DFT results

| Formula | Symmetry | Case | Functional | Remark | Result | lab value |
|---|---|---|---|---|---|---|
| RuIrO4 | P-421m | - | r2SCAN meta-GGA | - | volume 10.6 Å³/atom | - |
| CsAsF6 | R-3 | on the lattice of CsSbF6 | GGA-PBE | doubtful | calculated band gap 4.81 eV | - |
| wurtzite aluminium nitride | P6_3mc, No. 186 | +1% (0001) biaxial strain | GGA-PBE | - | volume 10.8 Å³/atom | unstrained AlN (P63mc): volume 10.43 Å³/atom (diffraction) |
| Hf2ZrNbO8 | Pmm2 | -1% biaxial strain in the (001) plane | GGA-PBE | - | energy relative to the unstrained cell 4.196 meV/atom; mean in-plane stress, positive in tension -5.789 GPa | - |
| SiPb | F-43m | - | GGA-PBEsol | - | volume 29.6 Å³/atom | - |
| Zn6VTi | P4/mmm, No. 123 | - | PW91 | - | density of states within about 0.2 eV of the Fermi level 0.678 states/eV per atom | - |
| InVC2 | P3m1 | +2% uniaxial strain along [0001], other dimensions held | PET-MAD-S 1.6 (machine-learned potential) | - | energy relative to the unstrained cell 3.363 meV/atom; uniaxial stress, positive in tension 3.903 GPa | - |
| Rh3La4 | I-43d, No. 220 | - | GGA-PBE | - | volume 26.3 Å³/atom | volume 25.70 Å³/atom (diffraction) |